Calculated properties

- ScIn3C3 (P63/mmc, #194), same cell size and shape as ScGa3C3: r2SCAN+rVV10 mean electron mass 0.62 electron masses
- HfGeSeTe3 (Cmc21): r2SCAN+D3(BJ) longest distance from Hf to its first shell of neighbours 3.029 Å
- CuBiO2 (P63/mmc): rSCAN calculated smallest direct gap 1.621 eV
- SeO2 (selenium dioxide) (I41/amd, #141): RPA@r2SCAN (remark: doubtful: it includes the strain energy of another functional's geometry) energy relative to the P1 structure 585.7 meV/atom
- Ba2GaNbO6 (Fm-3m, #225): DD-r2SCANH calculated band gap 5.52 eV
- S (sulfur) (I4/mmm, #139): rVV10 lowest optical phonon at the zone centre (negative if imaginary) 184.6 cm⁻¹
- C6H5BrN2 (P-1, #2), pressure: 4 GPa: HSE06+D3 (remark: doubtful) mean electron mass 1.67 electron masses
- BSe (boron monoselenide) (Fmm2, #42): HSE06 calculated smallest direct gap 3.968 eV
- Ti3TaSe8 (P-3m1, #164): rev-vdW-DF2 volume 21.7 Å³ per atom
- YScN2 (C2/m), -3% uniaxial strain along [010]: HSE06 calculated smallest direct gap 1.490 eV
- MnCoGe (Pnma): SevenNet-l3i5 (machine-learned potential) volume 13.0 Å³ per atom
- Zr4Ir4Si3Ge (Pm, #6): HISS (remark: doubtful: the cells may be in different spin or electronic states, so their differences needn't come from the stated change) density of states within about 0.4 eV of the Fermi level 0.371 states/eV per atom
- SrCu2GeO4 (P3221): r2SCAN energy of formation -1.69 eV per atom
- CuS2C2O6F6 (P-1), -1.5% uniaxial strain along [010]: PBE0 net moment 0.06 μB per atom
- Au2AgPd2Zn2 (C2/m, #12): PBEsol lowest optical phonon at the zone centre (negative if imaginary) 68.25 cm⁻¹
- Sc2InGaO6 (R3, #146), ordered R3 structure with 67% unlike-atom pairs: LDA (remark: doubtful: it includes the strain energy of another functional's geometry) energy relative to the R-3 order with 67% unlike pairs -1.287 meV/atom
- Co2Pd3Ni3 (Pm): PET-OMat-S (machine-learned potential) volume 12.6 Å³ per atom
- ZrTi5AlAs2 (Amm2, #38): r2SCAN-L (remark: doubtful: it includes the strain energy of another functional's geometry) energy of formation -0.60 eV per atom
- InGa6N7 (R3m, #160): PBEsol mean electron mass 0.13 electron masses
- Pt2CoPdNi4Si4 (Amm2, #38): r2SCAN+SOC density of states within about 0.4 eV of the Fermi level 0.339 states/eV per atom
- Y2Ni3MnGe4 (P-4m2, #115): r2SCAN density of states within about 0.2 eV of the Fermi level 0.464 states/eV per atom, spin polarisation near the Fermi level 1.46 %, largest spin moment on one atom 3.564 μB
- K2LiAg3V2O8 (P-4, #81): r2SCAN lattice constant a 5.642 Å, lattice constant c 7.350 Å, density 4.533 g/cm³, mean distance to the nearest neighbour 1.984 Å, shortest distance from Ag to its first shell of neighbours 2.263 Å, longest distance from Ag to its first shell of neighbours 2.335 Å
- Ag2Bi2O2SSe (P4mm, #99): rev-vdW-DF2 elastic Debye temperature 251.4 K
- CoPtNiSi3 (Pmm2, #25): HSE06 (remark: doubtful: it includes the strain energy of another functional's geometry) energy of formation -0.27 eV per atom
- Ru3Ir (Pmm2): MACE-MPA-0 (machine-learned potential) energy of formation -0.04 eV per atom
- Hg5Cu3 (P4/mmm, #123): r2SCAN (remark: doubtful: the cell is unstable against strain in DFT) elastic constant C11 76.62 GPa, elastic constant C12 80.43 GPa, elastic constant C13 62.63 GPa, elastic constant C33 71.03 GPa, elastic constant C44 -42.40 GPa
- VFeAs2 (Pmc21, #26), spin-parallel state: r2SCAN density of states within about 0.4 eV of the Fermi level 0.522 states/eV per atom, spin polarisation near the Fermi level 18.43 %, largest spin moment on one atom 1.901 μB
- Na2TiN2 (P-3m1, #164), same cell size and shape as Cu2TiN2: PET-MAD-S 1.6 (machine-learned potential) (remark: doubtful: the result may have an error that comes from the set-up or the analysis) bulk modulus 95 GPa
- 33R-SiC (R3m), at 4 GPa: PET-OMAD-S (machine-learned potential) volume 10.2 Å³ per atom [experiment: SiC (P3m1) at ambient pressure: volume = 10.33 Å³/atom (diffraction)]
- HfZrTiSiSe8 (I-4, #82): PBEsol density 6.174 g/cm³, mean distance to the nearest neighbour 2.448 Å, lattice constant a 6.261 Å, lattice constant c 13.41 Å, mean distance from the Se site to its first shell of neighbours 2.548 Å
- Au6InSn (Cmmm, #65): r2SCAN-L calculated band gap 0.00 eV
- CsCl-type iron monoaluminide, +0.8% isotropic strain within the (111) plane: SevenNet-l3i5 (machine-learned potential) energy relative to the unstrained cell 1.989 meV/atom, mean in-plane stress, positive in tension 3.334 GPa